Calculated properties

According to rVV10, GaBr$_2$I [P-1] (remark: without LO-TO splitting) has a highest zone-center phonon of 290 cm⁻¹.
At the AM05 level, RbAgC$_2$ [P4/mmm] (remark: without LO-TO splitting) shows a highest zone-center phonon of 1974 cm⁻¹. Measurements on RbAgC2 (P4/mmm) find a highest zone-centre phonon of 1961 cm⁻¹ (powder, Raman).
According to PBEsol, Ru$_2$AgGa$_4$ [I4/mmm] (remark: without LO-TO splitting) has a highest zone-center phonon of 256 cm⁻¹.
According to PBEsol, Sc$_2$NbSi$_2$ [P4/mbm] (remark: without LO-TO splitting) has a highest zone-center phonon of 404 cm⁻¹.
At the r2SCAN+D3(BJ) level, SrZnAsI [R-3m] (remark: without LO-TO splitting) shows a highest zone-center phonon of 209 cm⁻¹.
According to PBEsol, Tl$_2$NaInF$_6$ [I4/m] (remark: without LO-TO splitting) has a highest zone-center phonon of 484 cm⁻¹.
According to r2SCAN, AlGa$_5$N$_6$ [R3] (remark: without LO-TO splitting) has a highest zone-center phonon of 706 cm⁻¹.
According to PBEsol, CaGeC [P4/nmm] (remark: without LO-TO splitting) has a highest zone-center phonon of 767 cm⁻¹.
At the PET-MAD-S 1.6 (machine-learned potential) level, L21 TaNi$_2$Al (+1% biaxial strain in the (001) plane) (remark: without LO-TO splitting) shows a highest zone-center phonon of 296 cm⁻¹.
According to PBEsol, MgZrIrAl [F-43m] (remark: without LO-TO splitting) has a highest zone-center phonon of 337 cm⁻¹.
According to PBEsol, Sr2MgAlIn2 [Cm] (+2.25% uniaxial strain along [010], other dimensions held) (remark: without LO-TO splitting) has a highest zone-center phonon of 226 cm⁻¹.
According to PBEsol, Cu2InMnSe4 [I-42m, #121] (remark: without LO-TO splitting) has a highest zone-center phonon of 259 cm⁻¹.